DFT results

## wurtzite GaP [P6_3mc]
B3LYP results
calculated band gap: 2.62 eV
observed: GaP (P63mc): band gap 2.19 eV (nanostructure, film, 10 K, photoluminescence excitation)

## C15 V2Ta
r²SCAN results
bulk modulus: 207 GPa
observed: bulk modulus 194 GPa (resonant ultrasound spectroscopy)

## SnNi2Te2, nanosheet, two layers, turned 180°, Te over Sn
HSE06+D3(BJ) results
work function: 5.16 eV

## rhombohedral RhTi3Hf2 [R-3m]
SevenNet-0 (machine-learned potential) results
bulk modulus: 132 GPa

## orthorhombic PbSnPt10 [Pmma], 2 + 2 superlattice
PET-OMat-S (machine-learned potential) results
volume: 16.6 Å³ per atom

## trigonal GaFe2 [P-3m1]
r²SCAN results
volume: 12.4 Å³ per atom

## tetragonal Ga2ZnIr2Co2Fe [P4mm], 1 + 1 superlattice
r²SCAN results
volume: 12.6 Å³ per atom

## orthorhombic Rh3RuHf4 [Amm2]
LDA results
density of states within about 0.4 eV of the Fermi level: 0.455 states/eV per atom

## cubic SnAg4Sc [F-43m]
r²SCAN results
formation energy: -0.07 eV per atom

## tetragonal CdSiN2 [I-42d]
TM results
volume: 11.8 Å³ per atom

## CuInBr4 [I-4]
GGA-PBEsol results
hole mass (harmonic mean over directions): 1.562 m_e

## trigonal Bi2Au2CaSr [P3m1], 2 + 2 superlattice
r²SCAN results
density: 9.272 g/cm³
mean distance to the nearest neighbour: 2.986 Å
lattice constant a: 4.828 Å
lattice constant c: 16.67 Å
mean distance from Ca to its 14 nearest neighbours: 3.511 Å
mean distance from Sr to its 14 nearest neighbours: 3.664 Å

## hexagonal InB2 [P6/mmm]
RPA@r²SCAN results
remark: doubtful: it includes the strain energy of another functional's geometry
formation energy: 0.48 eV per atom

## tetragonal GaAu3Te4 [I-42m]
GGA-PBEsol results
density of states within about 0.4 eV of the Fermi level: 0.472 states/eV per atom

## rhombohedral Au3RbKCsAs2 [R-3m], 2 + 2 superlattice
HSE results
volume: 31.0 Å³ per atom

## rhombohedral AlScCu2O4 [R-3m], 1 + 1 superlattice
MS2 results
calculated band gap: 1.93 eV

## NiO2, nanosheet, two layers, turned 180°, O over O
HISS results
ionization energy: 10.49 eV

## hcp Cu [P63/mmc]
HSE results
density of states within about 0.4 eV of the Fermi level: 0.234 states/eV per atom

## Ag2AlGaS4 [P3m1], 1 + 1 superlattice
GGA-PBEsol results
volume: 18.1 Å³ per atom

## SrCaPd2Ga [P2], 2 + 2 superlattice
HSE results
density of states within about 0.4 eV of the Fermi level: 0.395 states/eV per atom

## hexagonal ordered AlSb0.5As0.5 [P-6m2], 1 + 1 superlattice
LDA results
density of states within about 0.4 eV of the Fermi level: 0.361 states/eV per atom

## orthorhombic NiCr2B2 [Immm]
r²SCAN results
density of states within about 0.4 eV of the Fermi level: 0.592 states/eV per atom

## tetragonal ZnAuPt2 [P4/mmm]
GGA-PBEsol results
calculated band gap: 0.00 eV

## monoclinic PtNiGe4 [P2/m], 1 + 1 superlattice
HSE results
volume: 16.3 Å³ per atom

## tetragonal Cd4SSeTe2 [I-4]
HSE results
volume: 31.0 Å³ per atom

## tetragonal Ga2Al2Co2Mn [P4mm], 1 + 1 superlattice
PET-OMat-S (machine-learned potential) results
volume: 13.4 Å³ per atom

## CdCN2 [R-3m]
HSE results
formation energy: 0.07 eV per atom

## tetragonal FeMnB [P4/mbm], 1 + 1 superlattice
GGA-PBEsol results
volume: 8.5 Å³ per atom

## tetragonal CuIr2Co2Fe3 [P4mm], 1 + 1 superlattice
WC results
density of states within about 0.4 eV of the Fermi level: 0.940 states/eV per atom
spin polarisation near the Fermi level: -4.52 %
largest spin moment on one atom: 2.767 μB

## tetragonal CdPdPtSc [I-4m2]
MACE-MPA-0 (machine-learned potential) results
bulk modulus: 126 GPa

## tetragonal In4Sr3BaAs2P2 [I4mm], 1 + 1 superlattice
PET-MAD-S 1.6 (machine-learned potential) results
shear modulus (Hill average): 19.80 GPa
Young's modulus (Hill average): 49.93 GPa
elastic constant C11: 82.28 GPa
elastic constant C12: 13.34 GPa
elastic constant C13: 10.16 GPa
elastic constant C33: 81.21 GPa

## ZnSnTe2 [R-3m], 2 + 2 superlattice
SG4 results
volume: 26.2 Å³ per atom